Computed values

## Zn₂Hg₂SeTe₃ (Pm)
Stillinger-Weber (force field) results
bulk elastic modulus: 52 GPa

## ordered Mg₃P₁.₅As₀.₅ (R3̄m)
PET-OMAD-S (machine-learned potential) results
bulk elastic modulus: 57 GPa

## hcp rhenium
EAM (force field) results
bulk elastic modulus: 382 GPa
observed: bulk modulus 372 GPa (hcp, earlier compression experiment)

## ordered GaSe₀.₇₅S₀.₂₅ (P3m1)
SevenNet-l3i5+D3(BJ) (machine-learned potential) results
bulk elastic modulus: 36 GPa

## LiAuTa₂O₆ (R3)
SevenNet-0+D3(BJ) (machine-learned potential) results
bulk elastic modulus: 116 GPa

## Ba₃ZrRu₂O₉ (P3̄m1)
MACE-MPA-0 (machine-learned potential) results
bulk elastic modulus: 156 GPa

## MgZn2Se3 (Pmm2)
SevenNet-0 (machine-learned potential) results
bulk elastic modulus: 53 GPa

## ScGa (Pm-3m)
r²SCAN results
bulk elastic modulus: 86 GPa

## 3C-SiC (F-43m)
PBE+D3 results
bulk elastic modulus: 218 GPa
observed: bulk modulus 220 GPa (β)

## KAu3NI (P3m1)
PET-OMAD-S (machine-learned potential) results
bulk elastic modulus: 23 GPa

## Co₄NiSi₁₀ (R3̄m)
SevenNet-0 (machine-learned potential) results
bulk elastic modulus: 154 GPa

## Al3P2Sb (P3m1)
GGA-PBEsol results
bulk elastic modulus: 71 GPa